AgInTe2 (P-4m2) by r²SCAN => volume 34 Å³ per atom; vs experiment: AgInTe2 (I-42d): volume 33.02 Å³/atom (diffraction)
Sn3Pb2Si3 (Amm2), at 1 GPa by HSE06 (remark: without LO-TO splitting) => highest zone-center phonon 407 cm⁻¹
Be2CuGaTe4 (I-42m) by PBEsol => formation energy -0.3 eV per atom
Cs2SiCl4Br2 (I4/mmm) by PBEsol => elastic constant C33 14.75 GPa, elastic constant C44 6.91 GPa, Poisson's ratio (Hill average) 0.265, longitudinal speed of sound in a polycrystal 2.309 km/s, transverse speed of sound in a polycrystal 1.305 km/s, elastic Debye temperature 138.3 K
Al4NAs3 (Amm2), +1% biaxial strain in the (001) plane by SevenNet-l3i5 (machine-learned potential) => energy relative to the unstrained cell 0.868 meV/atom, mean in-plane stress, positive in tension 0.706 GPa
Cu5In (C2/m) by PBEsol (remark: without LO-TO splitting) => highest zone-center phonon 238 cm⁻¹
LiBiH6 (P312) by PBEsol => density of states within about 0.2 eV of the Fermi level 0.144 states/eV per atom, elastic constant C11 32.23 GPa, elastic constant C12 14.72 GPa, elastic constant C13 12.54 GPa, elastic constant C33 31.07 GPa, elastic constant C44 1.37 GPa
B8 BaO, -1% biaxial strain in the (11-20) plane by HSE06 => calculated band gap 3.8 eV; vs experiment: unstrained BaO (rocksalt, Fm-3m): band gap 4.0 eV
InAl3P2As2 (Amm2) by MS0 => calculated band gap 1.4 eV
Rb2ZnSiTe4 (I-42m) by OFR2 => calculated band gap 1.2 eV
Ga6P2AsSb3 (P3m1), +2.4% uniaxial strain along [0001] by GAM => volume 27 Å³ per atom
In4PAs2Sb (R3m) by PBEsol (remark: without LO-TO splitting) => highest zone-center phonon 302 cm⁻¹
LuMn2Si2 (I4/mmm) by LDA+U => density of states within about 0.2 eV of the Fermi level 0.536 states/eV per atom, spin polarisation near the Fermi level 14.18 %, largest spin moment on one atom 1.577 μB
Ba2SnO4 (Pbam), on the lattice of Ba2PtO4 by PBEsol => calculated band gap 2.2 eV
Cs2PbSe2O8 (R-3m) by PBEsol => elastic Debye temperature 202.9 K
K4BaSnSe2Te2 (Pm) by PBEsol (remark: without LO-TO splitting) => highest zone-center phonon 228 cm⁻¹
Cu4SiGeS4Te2 (Cm) by r²SCAN => hole mass (harmonic mean over directions) 0.302 m_e, highest zone-centre vibration of the computed cell 509.6 cm⁻¹, energy of mixing from Cu2GeS2Te and Cu2SiS2Te in the Imm2 structure 0.795 meV/atom
Ba2Cd3AuGe4 (C222) by PBEsol => volume 23 Å³ per atom
CuPS3 (P42/mnm), +2.4% uniaxial strain along [001] by r²SCAN => energy relative to the unstrained cell 2.213 meV/atom, uniaxial stress, positive in tension 1.448 GPa
SrSn5Te6 (C2/m) by PBEsol => hole mass (harmonic mean over directions) 0.094 m_e, shear modulus (Hill average) 25.29 GPa, Young's modulus (Hill average) 63.76 GPa, Poisson's ratio (Hill average) 0.261, longitudinal speed of sound in a polycrystal 3.542 km/s
Ag2MgGeS2Se2 (Fmm2) by r²SCAN (remark: without LO-TO splitting) => highest zone-center phonon 349 cm⁻¹
In4AuSb5 (Imm2) by optB88-vdW => density of states within about 0.2 eV of the Fermi level 0.475 states/eV per atom
SnHg2ZnS4 (I-42m) by HSE06 => calculated smallest direct gap 2.170 eV
rhombohedral LaAlO3 (R-3c), +1.6% uniaxial strain along [0001], other dimensions held by PBEsol => energy relative to the unstrained cell 3.382 meV/atom, uniaxial stress, positive in tension 6.163 GPa
K3HCl2 (P-3m1) by PET-MAD-S 1.6+D3(BJ) (machine-learned potential) => volume 28 Å³ per atom
V8Pt (I4/mmm) by PBEsol => formation energy -0.2 eV per atom
Na4Be4AsP3 (I4mm), at 3 GPa by HSEsol => calculated smallest direct gap 2.196 eV
HfPdAgAl (F-43m) by r²SCAN => phonon-limited resistivity at 300 K 37 μΩ cm
Si4GeC3 (P-43m), -1.6% biaxial strain in the (001) plane by rMS-RPBEl => density of states within about 0.2 eV of the Fermi level 0.132 states/eV per atom, energy relative to the unstrained cell 6.179 meV/atom, mean in-plane stress, positive in tension -4.902 GPa
CdAl5 (P-1) by MACE-MPA-0 (machine-learned potential) (remark: doubtful) => formation energy 0.1 eV per atom
CdZn4STe4 (I-4) by PBE0-1/3 => lowest optical phonon at the zone centre (negative if imaginary) 60.08 cm⁻¹
Cs3TaSeTe3 (R3m) by r²SCAN => lowest optical phonon at the zone centre (negative if imaginary) 28.04 cm⁻¹, mean electronic relative permittivity 3.984, long-wavelength refractive index (mean over directions) 1.996